Simulation summary

crystal & space group & system & measured & functional & remark & result \\
\hline
IrSrBN(100) slab & P4/nmm & film 9.4 angstroms in thickness & - & r2SCAN & - & work function Φ 3.74 eV \\
IrSb$_{2}$(001) slab & P2$_{1}$/c & film 12.2 angstroms in thickness & - & PBEsol & - & E$_{surf}$ 1.14 J/m^2 \\
α-Na$_{2}$CO$_{3}$ & - & - & Na2CO3 (C2/m): formation enthalpy -1131 kJ/mol, or -1.954 eV/atom (298 K) & RPA@r2SCAN & - & E$_{form}$ -1.88 eV per atom \\
CuPd$_{2}$Zr(001) slab & Pmmn & film 9.7 angstroms in thickness & - & MACE-MPA-0 (machine-learned potential) & - & E$_{surf}$ 1.69 J/m^2 \\
orthorhombic perovskite TiBaO$_{3}$ & - & gadolinium-on-titanium substitution (GdTi), 1/8 substitution & - & SevenNet-l3i5 (machine-learned potential) & - & ΔE$_{sub}$ 1.43 eV \\
FeNb2S6 & C2/m & - & - & r2SCAN+rVV10 & - & net spin moment 0.27 μ_B/atom \\
Ni$_{2}$ZrSi$_{2}$ & Fmmm & - & Ni2ZrSi2 (I4/mmm): volume 13.61 Å³/atom (diffraction) & PBEsol & - & volume per atom 13.4 Å³ per atom \\
AlZn$_{2}$PdPt$_{2}$Ti$_{3}$ & Amm2 & - & - & PBEsol & - & volume per atom 14.7 Å³ per atom \\
Ti$_{3}$ZrC$_{2}$S$_{2}$(11$\bar{2}$0) slab & P3m1 & film 8.1 angstroms in thickness & - & PBEsol & - & E$_{surf}$ 2.46 J/m^2 \\
TiScO(110) slab & P4/nmm & film 4.4 angstroms in thickness & - & r2SCAN & - & work function Φ 3.21 eV \\
Sn3Ge2Si2 & P1 & Al substituting for Si (next to 3 Ge and 1 Si), 1 in 8 & - & r2SCAN+SOC & doubtful: it includes the strain energy of another functional's geometry & ΔE$_{sub}$ -0.27 eV \\
SbAuF6 & P-1 & O substituting for F (site 2 of 3), 1 in 24 & - & MS-B86bl & doubtful: it includes the strain energy of another functional's geometry & ΔE$_{sub}$ 2.08 eV \\
Al$_{4}$Mg$_{8}$Ba & I4/mmm & cadmium-on-magnesium substitution (CdMg) (10-fold site), 1/32 substitution & - & r2SCAN+SOC & - & electronic density of states near the Fermi level (within about 0.4 eV) 0.360 states/eV per atom \\
Ti$_{6}$Ba$_{2}$O$_{13}$ & C2/m & - & - & HSE06 & - & electronic density of states near the Fermi level (within about 0.4 eV) 0.087 states/eV per atom \\
SnAu$_{2}$SrS$_{4}$(010) slab & I222 & film 19.0 angstroms in thickness & - & r2SCAN-L & - & ionization energy 5.47 eV \\
Ga$_{3}$PdLa$_{3}$Ge$_{2}$ & P$\bar{6}$2m & bismuth-on-germanium substitution (BiGe), with 25% bismuth & - & r2SCAN+SOC & - & electronic density of states near the Fermi level (within about 0.4 eV) 0.458 states/eV per atom \\